Calculated properties

According to DFT (r2SCAN), C4HfSi4Sn (space group Cm, monoclinic) has a volume per atom of 14 Å³/atom.

At the PET-OMat-S (machine-learned potential) level, Mn3MoPd12 (space group P4/mmm, tetragonal) (at p = 6 GPa) shows a volume per atom of 15 Å³/atom.

According to HSE03, cubic perovskite rubidium calcium hydride has a volume per atom of 19 Å³/atom. In experiments on it, the volume is 18.80 Å³/atom (diffraction).

According to PET-OMAD-S (machine-learned potential), AlAs3GaIn4N3 (space group Cm, monoclinic) (at p = 10 GPa) has a volume per atom of 18 Å³/atom.

According to r2SCAN+D3(BJ)-ATM, C4H6N2O4 (space group P-1, triclinic) has a volume per atom of 9 Å³/atom. As measured, C4H6N2O4 (P-1) has a volume of 9.08 Å³/atom (150 K, diffraction).

At the r2SCAN+D3(BJ) level, alpha-nitrogen (space group Pa-3, cubic) (remark: doubtful: the pseudopotential, basis or grid may have caused an error) shows a volume per atom of 20 Å³/atom.

At the DFT (LDA) level, Np2Pt2Sn (space group P4/mbm, tetragonal) shows a volume per atom of 21 Å³/atom.

At the DFT (r2SCAN) level, barium orthogermanate (Ba2GeO4) (space group Ama2, orthorhombic) shows a volume per atom of 18 Å³/atom.